Computed values

Crystal	Space group	System	Theory	Remark	Highest phonon wavenumber at q = 0 (without LO–TO splitting) [1/cm]	lab value
MgZnO2	P-6m2	+2% uniaxial strain along [1-100]	DFT-PBE	without LO-TO splitting	476	-
TiTaGe2	P4mm, No. 99	-	DFT-PBEsol	without LO-TO splitting	318	-
In2GaN3	P-3m1	-	PET-OMAD-S (machine-learned potential)	without LO-TO splitting	541	-
CuPt	P-6m2	-	PET-OMAD-S (machine-learned potential)	without LO-TO splitting	234	-
alpha-Ti	-	-1.6% biaxial strain in the (0001) plane	WC	without LO-TO splitting	198	-
TiWRuCu	P4mm, No. 99	-	DFT-PBEsol	without LO-TO splitting	270	-
TaRe2	P-3m1	-	PET-OMat-S (machine-learned potential)	without LO-TO splitting	183	-
rock-salt ScS	Fm-3m	-	DFT-PBEsol	without LO-TO splitting	326	-
ZrSiO4	I41/amd, No. 141	at 10 GPa	DFT-PBEsol	without LO-TO splitting	1054	ZrSiO4 (zircon, tetragonal, I41/amd) at ambient pressure: highest zone-centre phonon 1008 cm⁻¹ (Raman spectroscopy)
diamond cubic Si	Fd-3m	-	PET-OMAD-S (machine-learned potential)	without LO-TO splitting	506	highest zone-centre phonon 520 cm⁻¹ (diamond cubic, single crystal, micro-Raman)
Hf2Ge	I4/mcm, No. 140	-	DFT-PBEsol	without LO-TO splitting	260	-
rock-salt LiF	-	-	DFT-PBEsol	without LO-TO splitting	315	highest zone-centre phonon 305.2 cm⁻¹